Ga$_{2}$AlN$_{2}$Sb (space group P6$_{3}$mc) | HSEsol | calculated band gap 0.00 eV
Hf$_{3}$NbCN$_{2}$ (space group Imm2), +1% [001] uniaxial strain | SOGGA11 | calculated band gap 0.00 eV
ordered Mg$_{0.2}$Cd$_{0.4}$Zn$_{0.4}$O (space group I$\bar{4}$m2), biaxially strained by +1.6% in the (001) plane, cell otherwise fixed | DFT-HSE06 | calculated band gap 1.90 eV
orthorhombic lutetium nickelate, shear strain of +6.75% between the [010] and [100] directions | PBEsol+DMFT | calculated band gap 0.00 eV
MnCo$_{2}$Pt$_{5}$Ni$_{2}$ (space group P2/m) | DFT-HSE06 (remark: doubtful: the cell isn't fully relaxed) | calculated band gap 0.00 eV
PI5 (space group P4/nmm), at 2 GPa | M06-SX | calculated band gap 0.00 eV
MgPb$_{3}$S$_{4}$ (space group C2/m), -1% isotropic strain within the (001) plane | TPSSh | calculated band gap 1.06 eV
C$_{5}$H$_{2}$BrI$_{2}$N (space group P2$_{1}$/c) | r2SCAN+D3(BJ) | calculated band gap 3.11 eV
FeCoO4 (space group Imm2) | DFT-HSE06 (remark: doubtful) | calculated band gap 0.88 eV
WS$_{2}$ (tungsten disulphide) (space group P$\bar{6}$m2), P = 1 GPa | HSE06+D3 | calculated band gap 1.65 eV [experiment: WS2 (P-6m2): optical gap = 1.97 eV (film, 1 layer, optical absorption edge)]
ZrNi$_{4}$Sb (space group F$\bar{4}$3m) | HSE03 | calculated band gap 0.00 eV
SrAu$_{2}$O$_{2}$ (space group I4$_{1}$/amd) | DFT-PBEsol | calculated band gap 1.20 eV
Sc$_{3}$Ga$_{2}$Al$_{2}$N$_{7}$ (space group R3m), -1.2% [11$\bar{2}$0] uniaxial strain | DFT-HSE06 | calculated band gap 1.80 eV
wurtzite-stannite Cu2HgGeS4 (space group Pmn21) | DFT (LDA) | calculated band gap 0.27 eV [experiment: band gap = 1.6 eV (high-temperature orthorhombic)]
La$_{3}$FeSn (space group P4mm) | PBEsol+DMFT | calculated band gap 0.00 eV
Sr$_{4}$OSe$_{3}$ (space group P4/mmm) | DFT-HSE06 | calculated band gap 2.63 eV
Ag$_{2}$CuIn (space group P3m1) | DFT-PBEsol | calculated band gap 0.00 eV
Ni2Cu2Al3 (space group I4mm), -2.4% biaxial strain in the (001) plane | TM | calculated band gap 0.00 eV
ScP (scandium monophosphide) (space group Fm$\bar{3}$m), constrained to the GaP lattice | DFT-r2SCAN | calculated band gap 0.00 eV [experiment: unstrained ScP (Fm-3m): band gap = 1.1 eV (p to d gap)]
Mg3RuPd2Pb3 (space group P-62m) | vdW-DF-cx | calculated band gap 0.00 eV
XeBr2 (space group I4/mmm) | r2SCAN+D3(BJ) | calculated band gap 2.19 eV
SiO2 (space group Fd-3m), +4.5% uniaxial strain along [111] | PBE0@PBE | calculated band gap 7.67 eV [experiment: unstrained SiO2 (quartz, P3121): band gap = 9.0 eV (approximate)]
ordered ScTa$_{0.5}$Nb$_{0.5}$O$_{4}$ (space group Pnc2), +2.4% isotropic strain within the (001) plane | DFT-HSE06 | calculated band gap 4.36 eV
PtCu$_{3}$ (space group Pmm2) | OFR2 | calculated band gap 0.00 eV [experiment: PtCu3 (disordered fcc (A1), Fm-3m): band gap = 0 eV (metallic, no gap)]